Calculated properties

Sn$_3$C$_2$ [Imm2, No. 44] by DFT-LDA → calculated band gap E$_g$ 0.00 eV
Bi$_2$Sb$_2$Se$_3$STe$_2$ [Pm, No. 6] by HSE → calculated band gap E$_g$ 0.87 eV
tetragonal InTe [I4/mcm, No. 140], under 6 GPa pressure by HSE → calculated band gap E$_g$ 0.00 eV [measured: InTe (tetragonal TlSe-type, I4/mcm) at ambient pressure: band gap 0.4 eV (77 K, scanning tunnelling spectroscopy)]
GeYGa$_3$Te$_7$ [P3m1, No. 156] by rev-vdW-DF2 → calculated band gap E$_g$ 0.00 eV
In2AlSb3 [C222] by GGA-PBEsol → calculated band gap E$_g$ 0.21 eV
Cu$_3$Zn$_2$Al$_5$ [Cm, No. 8], under uniaxial strain of -2.4% in the [001] direction by DFT-LDA → calculated band gap E$_g$ 0.00 eV
InGaSSe [P-3m1, No. 164], +1.2% equibiaxial strain in (0001) by PBE+D3(BJ) → calculated band gap E$_g$ 0.42 eV
InGa2Al5N8 [P-42m] by PBE0@PBE → calculated band gap E$_g$ 4.22 eV